[RPBE] Pt₃Ni₃As₂ (P4̄m2, tetragonal): calculated energy gap = 0.00 eV
[GW (G0W0 from PBE)] SnWO₅ (Pm, monoclinic): calculated energy gap = 1.55 eV
[r2SCAN+rVV10] PdSn₄ (Ccce, orthorhombic), (100)-plane biaxial strain: -0.75%: calculated energy gap = 0.00 eV
[GGA-PBE] zirconium titanate (ZrTiO₄) (P4̄m2, tetragonal): calculated energy gap = 2.39 eV [observed: ZrTiO4 (alloy, Pbcn): band gap 3.65 eV (diffuse reflectance at room temperature)]
[HSE03] InGaN2 (I-42d): calculated energy gap = 1.16 eV [observed: In0.5Ga0.5N (alloy, wurtzite, P63mc): band gap 1.75 eV (film, 295 K, optical absorption)]
[GGA-PBE] SrTiO3 (P4mm), on the lattice of BaTiO3: calculated energy gap = 1.88 eV [observed: unstrained SrTiO3 (Pm-3m): band gap 3.2 eV (bulk)]
[GGA-PBEsol] Mg₂Hg₃Te₅ (Imm2, orthorhombic): calculated energy gap = 0.33 eV
[RPBE] WMoO₆, 2D sheet, biaxial in-plane strain ε = -0.75%: calculated energy gap = 0.00 eV
[GGA-PBEsol] InAlPAs (P3m1, trigonal): calculated energy gap = 1.17 eV
[LDA] 10H-silicon carbide (P3m1, trigonal): calculated energy gap = 1.95 eV [observed: SiC (phase not stated): band gap 3.26 eV]
[PBE0@PBE] SnGeSi₂O₈ (Pmmm, orthorhombic), sheared by +0.75% between the [100] and [001] axes: calculated energy gap = 4.40 eV
[GGA-PBE] Mn2Ir3Cu3 (P-4m2), at 15 GPa: calculated energy gap = 0.00 eV
[r²SCAN] Cd₃Hg₃S₅Se (P3m1, trigonal), -3% equibiaxial strain in (0001), other strain components zero: calculated energy gap = 0.40 eV
[B3LYP] Rb₂AuCuO₂ (C2/m, monoclinic): calculated energy gap = 2.62 eV
[GGA-PBEsol] YScIn2N4 (P2/m): calculated energy gap = 1.85 eV
[HSE] cubic hafnium pyrovanadate (Pa3̄, cubic), (111)-plane biaxial strain: +0.8%: calculated energy gap = 4.04 eV
[HSE06@PBE] MgZnO₂ (R3̄m, rhombohedral): calculated energy gap = 4.48 eV [observed: Mg0.5Zn0.5O (alloy): band gap 4.5 eV (film)]
[BLYP] Ga₂PSb (P3m1, trigonal), (0001)-plane biaxial strain: -2%: calculated energy gap = 0.00 eV
[HSE] ScNbO4 (P-4m2): calculated energy gap = 3.23 eV [observed: ScNbO4 (P2/c): optical gap 4.8 eV (from a fit with excitons, not a Tauc plot, at room temperature, by diffuse reflectance, on a powder)]
[GW (G0W0 from PBE)] zinc-blende aluminum phosphide: calculated energy gap = 2.37 eV [observed: band gap 2.43 eV (zinc blende, 298 K)]
[HSE] MoSeTe, 2D sheet: calculated energy gap = 1.77 eV
[PBEsol0] SnSb2O6 (R3), R3 order with 50% unlike pairs: calculated energy gap = 3.03 eV
[HSE06@PBE] Ca₂In₂O₅ (Ima2, orthorhombic), (001)-plane biaxial strain: +0.5%: calculated energy gap = 2.22 eV
[r²SCAN] Ta₂Si₃C₅ (R3m, rhombohedral): calculated energy gap = 0.00 eV
[GGA-PBE] GaAlN₂ (P3m1, trigonal), ε_[11̄00] = +2.4%, uniaxial: calculated energy gap = 2.45 eV
[GGA-PBE] Ag₃Cl₂Br (P6̄m2, hexagonal): calculated energy gap = 0.71 eV
[HSE06@PBE] Li3Te4TaO12 (P1), -1.5% biaxial strain in the (001) plane: calculated energy gap = 4.25 eV
[r²SCAN] RbVMnO₆ (Imma, orthorhombic): calculated energy gap = 0.00 eV
[HSE] LaYAl2O6 (P4/mmm): calculated energy gap = 4.61 eV
[WC] NiTeSe (P3m1, trigonal), ε_[0001] = +1%, uniaxial: calculated energy gap = 0.00 eV
[HSE] Pb₃SnTi₂O₉ (P4mm, tetragonal): calculated energy gap = 2.33 eV
[WC] Y₂Re₄GaGeC₂ (Amm2, orthorhombic): calculated energy gap = 0.00 eV